We ran DD-r2SCANH on BeMg4Se3Te2 (Imm2) and found that its calculated band gap is 3.58 eV. When BaTe (No. 221) (-1.5% biaxial (001) strain at constant perpendicular cell length) is calculated with mBJ, the calculated band gap is 1.41 eV. We ran PBEsol+SOC on Zr2InN (No. 166) and found that its calculated band gap is 0.00 eV. We ran r2SCAN+D3(BJ) on TaBTe (No. 166) and found that its calculated band gap is 0.00 eV. When LaNbO4 (No. 13) is calculated with r2SCAN+rVV10, the calculated band gap is 3.84 eV. In the lab, LaNbO4 (monoclinic fergusonite, C2/c) shows a band gap of 4.35 eV (powder, UV-vis diffuse reflectance). When AuSbS3 (No. 36) is calculated with DFT-LDA (remark: doubtful: it relaxed to a cell whose proportions differ from the given one's by over 8%), the calculated band gap is 0.00 eV. We ran TM on Rb2AuCl (No. 63) (uniaxial strain ∥ [010]: -2.4%) and found that its calculated band gap is 0.27 eV. When Cs2PtSTe (No. 44) is calculated with evGW0@PBEsol, the calculated band gap is 2.24 eV.